Within MS-PBEl, In(Ir)^× in In2Ni4Ir2C (No. 123) (simulation box of 36 atoms) (remark: doubtful: the average over energy may be far from the value at the Fermi level itself, and can even change the other way) is found to have an electronic density of states near the Fermi level (within about 0.4 eV) of 0.468 states/eV per atom. The (110) surface of Al2Ga2InN5 (No. 107) (t_film = 8.6 Å) was studied in DFT-PBEsol, where its ionization potential equals 4.5 eV. Mo(Mn) in Au7Mn (No. 12) (1-in-4 replacement) was studied in DFT-PBEsol, where its ΔE_sub equals 1.4 eV. Within SG4, a neutral As vacancy in Ti2NAs (R3m) (28-atom cell) is found to have an electronic density of states near the Fermi level (within about 0.4 eV) of 0.451 states/eV per atom. Within DFT-HSE06, a neutral Rb interstitial in Rb3PtO4 (I4/mmm) (32-atom cell) is found to have an electronic density of states near the Fermi level (within about 0.4 eV) of 0.465 states/eV per atom. A sheet of In2SSeTe (No. 8) (number of layers: 1) was studied in HSE06+D3(BJ) (remark: doubtful), where its CBM depth below vacuum equals 4.9 eV. The (001) surface of CrNiP (Pnma) (6.7 Å film) was studied in DFT-PBEsol (remark: not the ground state), where its work function φ equals 4.4 eV. The (100) surface of Co2Pt (Pnma) (5.1 Å film) was studied in DFT-PBEsol, where its work function φ equals 4.8 eV. Hg(Ga) (site 3 of 4) in Al3Ga4N5P2 (No. 8) (1-in-8 replacement) was studied in DFT-HSE06, where its ΔE_sub equals 3.6 eV. Within DFT-PBEsol, the (010) surface of PdBaO3 (No. 12) (t_film = 5.6 Å) is found to have a surface energy of 0.7 J/m^2. Within DFT-PBEsol, Ga2BaGe2 (No. 63) is found to have a compression modulus of 54 GPa. Sb substituting for Sn (site 4 of 4) in Sn4S6SeTe (P3m1) (1 in 16) was studied in PET-OMAD-S (machine-learned potential) (remark: doubtful: it includes the strain energy of another functional's geometry), where its ΔE_sub equals 0.9 eV. In the lab, PtTe2 (1T monolayer, P-3m1) shows a band gap of 0.51 eV (monolayer, film, scanning tunneling spectroscopy). A sheet of PtTe2 (P63mc) (3 layers) was studied in r²SCAN+D3(BJ), where its computed energy gap equals 0.0 eV. Zr(Ta) in Ta2Ba3O8 (No. 166) (1-in-4 replacement) was studied in DFT-PBEsol, where its total magnetic moment per cell equals 1 μB and its maximum local spin moment equals 0.209 μB. Pd3PtP (No. 12) was studied in DFT-r2SCAN, where its mean atomic volume equals 15 Å^3/atom. SnCu3 (No. 194) was studied in DFT-HSE06, where its electronic density of states near the Fermi level (within about 0.2 eV) equals 0.207 states/eV per atom. Within DFT-r2SCAN, Rh6Al6SiGe2 (R-3) is found to have a computed energy gap of 0.0 eV. TiZrGe (No. 46) was studied in DFT-HSE06, where its electronic density of states near the Fermi level (within about 0.4 eV) equals 0.374 states/eV per atom. The (11-20) surface of ZrHfN2 (No. 194) (t_film = 4.8 Å) was studied in DFT-PBEsol, where its work function φ equals 3.3 eV. Within HISS, UWN4 (P4/mmm) is found to have a computed energy gap of 0.0 eV. Within DFT-PBEsol, Ti(Hf) in Pd2HfMg (No. 225) (1-in-8 replacement) is found to have an electronic density of states near the Fermi level (within about 0.4 eV) of 0.626 states/eV per atom. P(S) (site 3 of 4) in VMoW2S8 (No. 44) (1-in-16 replacement) was studied in MACE-MPA-0 (machine-learned potential) (remark: doubtful: it includes the strain energy of another functional's geometry), where its ΔE_sub equals 1.4 eV. Ta(Ti) in TiCaGeO5 (No. 15) (1-in-4 replacement) was studied in DFT-r2SCAN, where its ΔE_sub equals 1.2 eV. Within r²SCAN+D3(BJ)-ATM, Ca(Pd)^× in SnPd6Ca2 (No. 147) (simulation box of 27 atoms) is found to have an electronic density of states near the Fermi level (within about 0.4 eV) of 0.379 states/eV per atom. Pd3IrGe2Si2 (No. 6) was studied in r²SCAN-L, where its electronic density of states near the Fermi level (within about 0.4 eV) equals 0.264 states/eV per atom. In2AlAs2Sb (I-4m2) was studied in DFT-r2SCAN, where its harmonic average of the effective mass of holes over crystal directions equals 0.094 m₀. Within PBEsol+DMFT, Fe(Mn) (next to 8 Mn) in CoMn3 (No. 225) (1-in-24 replacement) is found to have a maximum PM-phase persistent d-shell moment of 2.440 μB and a largest equal-time local magnetic moment of any d shell of 2.949 μB. SnGeIn4Se8 (R3m) was studied in HISS, where its electronic density of states near the Fermi level (within about 0.4 eV) equals 0.156 states/eV per atom. Al2AgCo (No. 119) was studied in v2-sregTM, where its electronic density of states near the Fermi level (within about 0.2 eV) equals 0.386 states/eV per atom and its mean carrier speed at the Fermi energy equals 4.985 10⁵ m/s. A neutral C vacancy (site 1 of 2) in Ti6TaSiC4 (P-6m2) (48-atom cell, from the pure elements) was studied in DFT-r2SCAN, where its formation energy E_f equals 2.5 eV. NiPt2Cs2Se4 (No. 69) was studied in DFT-r2SCAN, where its harmonic average of the effective mass of holes over crystal directions equals 1.249 m₀. Within DFT-r2SCAN, Ge(C) in Si5C (No. 36) (1-in-6 replacement) is found to have an electronic density of states near the Fermi level (within about 0.4 eV) of 0.046 states/eV per atom.